1. FeNiO3 (R-3): HSE06 volume 9.7 Å³/atom
2. Tl2Pb2S3 (C2/m), +1% biaxial strain in the (001) plane: r2SCAN+rVV10 volume 28.1 Å³/atom
3. Zr3SeS5 (R3, rhombohedral), under biaxial strain of -1% in the (0001) plane: rVV10 volume 23.3 Å³/atom
4. Rb2Sr2AsSb (P4mm): HSE06 volume 43.0 Å³/atom
5. Hg2Mg5S6Se (Imm2, orthorhombic): HSE06 volume 24.1 Å³/atom
6. tetragonal BaO2 (I4/mmm, tetragonal), uniaxial [001] strain of +1.5%: r2SCAN volume 16.8 Å³/atom; vs observed: unstrained BaO2 (I4/mmm): volume 16.33 Å³/atom (diffraction)
7. PtSn2Se6 (R-3): r2SCAN+D3(BJ) volume 24.8 Å³/atom
8. FeLa2NaO6 (R-3, rhombohedral): PBEsol volume 12.1 Å³/atom
9. Ra2NaO6Br (Fm-3m, cubic): optB88-vdW volume 14.8 Å³/atom
10. MnAsS4 (C2/m, monoclinic): LDA volume 17.8 Å³/atom
11. Cd2Mg3S2Te3 (R3m), -1% biaxial strain in the (0001) plane: HSE06 volume 29.6 Å³/atom
12. KScSe2 (R-3m): rev-vdW-DF2 volume 25.7 Å³/atom
13. Mg3N2 (R-3c, rhombohedral): LDA volume 11.6 Å³/atom
14. Ga3Hf4Si5 (Cm, monoclinic): HSE06 volume 16.8 Å³/atom
15. Au2Nb5Ta3 (Amm2, orthorhombic): N12 volume 17.5 Å³/atom
16. PbZrSr2O6 (Pm, monoclinic): SevenNet-0 (machine-learned potential) volume 19.6 Å³/atom